compound  space group  case  experiment  method  remark  result
In2IBr  Amm2  3 + 3 superlattice  -  r²SCAN  -  volume per atom 35 Å³ per atom
HfZrTi2Ge4  Pmm2  1 + 1 superlattice  -  PBE  -  volume per atom 18 Å³ per atom
VSnSe2S2  Pm  1 + 1 superlattice  -  PBE+D3(BJ)  -  mean nearest-neighbour (NN) distance of selenium for a coordination number of 3 2.627 Å; mean nearest-neighbour (NN) distance of sulfur for a coordination number of 3 2.477 Å
anatase titania  I41/amd, No. 141  -  volume 12.01 Å³/atom (diffraction)  LDA+U  -  volume per atom 11 Å³ per atom
MoGeSi  I4mm, No. 107  -  -  PBEsol  -  ΔHf -0.4 eV/atom
HgPbSe2  P3m1, No. 156  -  -  HSE06  -  calculated electronic band gap 0.8 eV
H2CaCdO2Cl2  P3m1, No. 156  (2,2) superlattice  -  r²SCAN  -  density 3.453 g/cm³; average nearest-neighbour interatomic distance 1.730 Å; cell length a 3.780 Å; c-axis lattice parameter 20.01 Å; mean nearest-neighbour (NN) distance of cadmium for a coordination number of 3 2.295 Å; mean nearest-neighbour (NN) distance of calcium for a coordination number of 3 2.309 Å
InSe (indium monoselenide)  -  freestanding sheet  -  r²SCAN  -  calculated electronic band gap 2.1 eV
Zn2PBr  -  freestanding sheet, two monolayers in the same orientation, bromine above zinc  -  r²SCAN  -  electron affinity 3.8 eV
Zn2PI  -  freestanding sheet  -  PBE+D3  -  ΔHf -0.3 eV/atom
W2Mo2SeTe7  Pm, No. 6  (2,2) superlattice  -  PBE  doubtful: it includes the strain energy of another functional's geometry  ΔHf -0.2 eV/atom
PdAg  Pmmm, No. 47  (3,3) superlattice  -  PBE  -  density 10.81 g/cm³; average nearest-neighbour interatomic distance 2.798 Å; cell length a 2.850 Å; b 4.028 Å; c-axis lattice parameter 8.599 Å; mean nearest-neighbour (NN) distance of silver for a coordination number of 12 2.874 Å